First-principles data

[HSE06] orthorhombic intermetallic Nb₂Ni [#65], ordered variant in Cmmm (remark: doubtful: it includes the strain energy of another functional's geometry): formation enthalpy = 0.05 eV/atom
[HSE06] monoclinic intermetallic TlInSn₂Bi₂ [#7] (remark: doubtful): DOS within ~0.4 eV of E_F = 0.422 states/eV per atom
[PBEsol] trigonal intermetallic Ni₂AgCuSn₄ [#164] (remark: without LO-TO splitting): maximum zone-center phonon frequency (no LO-TO splitting) = 237 cm^-1
[r2SCAN] trigonal RbIrSbO₆ [#149], shear strain of +1.8% between the [11-20] and [0001] directions: average distance from each atom to its closest neighbor = 2.055 Å, minimum first-shell distance around Sb = 2.005 Å, longest center-to-vertex distance in the Sb coordination polyhedron = 2.006 Å
[r²SCAN+SOC] AgPd2Zn [Fm-3m], started as I4/mmm: atomic volume = 15.0 Å³ per atom
[LDA] orthorhombic TeOI₂ [#59]: harmonic mean of the directional hole effective masses = 1.077 m_e
[r2SCAN] orthorhombic K₃Na₆SbAs₂O₁₂ [#23] (remark: doubtful): harmonic mean of the directional hole effective masses = 6.989 m_e
[MS0] trigonal Zr₃S₄Te₂ [#156]: DOS within ~0.2 eV of E_F = 0.223 states/eV per atom
[MACE-MPA-0 (machine-learned potential)] tetragonal intermetallic Co₄Ni₃ [#139]: G_H = 108.2 GPa, Young's modulus (Voigt–Reuss–Hill average) = 277.9 GPa, C11 = 380.6 GPa, C12 = 91.74 GPa, C13 = 165.2 GPa, C33 = 328.8 GPa
[PBEsol] orthorhombic NiGe [Pnma], -0.5% uniaxial strain along [001]: atomic volume = 13.1 Å³ per atom; vs measured: unstrained NiGe (Pnma): volume 13.40 Å³/atom (diffraction)
[PET-MAD-S 1.6 (machine-learned potential)] rhombohedral silver copper chloride (Ag₄CuCl₅) [#160], (0001)-plane biaxial strain: +2.4%: atomic volume = 25.1 Å³ per atom
[SevenNet-l3i5 (machine-learned potential)] monoclinic intermetallic V₂Fe₃Ni₄ [#12]: atomic volume = 11.5 Å³ per atom
[PBEsol] tetragonal cesium niobium oxide (Cs₃NbO₄) [#121]: atomic volume = 26.8 Å³ per atom
[rVV10] monoclinic titanium molybdenum selenide (TiMoSe₄) [#8]: atomic volume = 21.7 Å³ per atom
[revM06] hexagonal SrHOF [#186], shear strain of +1.5% between the [1-100] and [11-20] directions: calculated minimum direct band gap = 8.218 eV
[PBEsol] monoclinic Rb₂Al₂BiAsH₂ [#6], under uniaxial strain of -2.4% in the [010] direction: atomic volume = 25.2 Å³ per atom
[SevenNet-0 (machine-learned potential)] tetragonal intermetallic WCo₂Ni [#123], under uniaxial strain of +1.2% in the [001] direction: atomic volume = 11.8 Å³ per atom
[GW (G0W0@HSE06)] tetragonal La₄Cu₄O₄SSe₃ [#99], under uniaxial strain of -0.8% in the [110] direction: calculated minimum direct band gap = 2.822 eV
[PET-OMat-S (machine-learned potential)] cubic intermetallic AlAg₃ [#221]: bulk modulus B_0 = 94 GPa
[r2SCAN] monoclinic Ag₂Sb₂MnSe₆ [#12]: atomic volume = 23.9 Å³ per atom
[HSE06] In2Al5P5Sb2 [R3m], -3% uniaxial strain along [11-20]: strain averaged over the two transverse directions = 0.729 %
[LDA+SOC] CdPt5Pd2 [I4/mmm]: DOS within ~0.2 eV of E_F = 1.144 states/eV per atom
[AM05] trigonal intermetallic MnCo₃Al₂ [#164], uniaxial ε_[0001] = +3%, ε_⊥ = 0: DOS within ~0.4 eV of E_F = 0.687 states/eV per atom, spin polarization near the Fermi level = 49.19 %, max. atomic spin moment m_s = 2.620 μ_B
[HSE12] tetragonal manganese cobalt germanide (Mn₂CoGe) [#123] (remark: doubtful: it relaxed to a cell whose proportions differ from the given one's by over 8%): atomic volume = 15.2 Å³ per atom
[AM05] tetragonal copper indium manganese selenide (Cu₂InMnSe₄) [#121]: magnetic moment = 0.50 μ_B/atom
[MACE-MPA-0 (machine-learned potential)] RhCo3Ni2Pt6 [I4/mmm]: atomic volume = 13.8 Å³ per atom
[DD-r²SCANH] tetragonal Pb₂MgSi₂O₇ [#113], lattice fixed to that of Ca₂MgSi₂O₇: calculated minimum direct band gap = 4.733 eV
[HSE06] Ca2PtO4 [Cmmm], at 6 GPa: calculated electronic band gap = 3.16 eV
[PBEsol] CaCuAsF [P4/nmm]: atomic volume = 16.0 Å³ per atom
[r2SCAN] monoclinic Tl₂RhCl₂Br₄ [#12]: average distance from the Rh site to its 6 nearest neighbors = 2.424 Å
[LDA] triclinic C₆H₅IN₂ [#2] (remark: doubtful): harmonic mean of the directional hole effective masses = 3.110 m_e
[HSE06] orthorhombic vanadium telluride (VTe) [#63]: calculated electronic band gap = 0.32 eV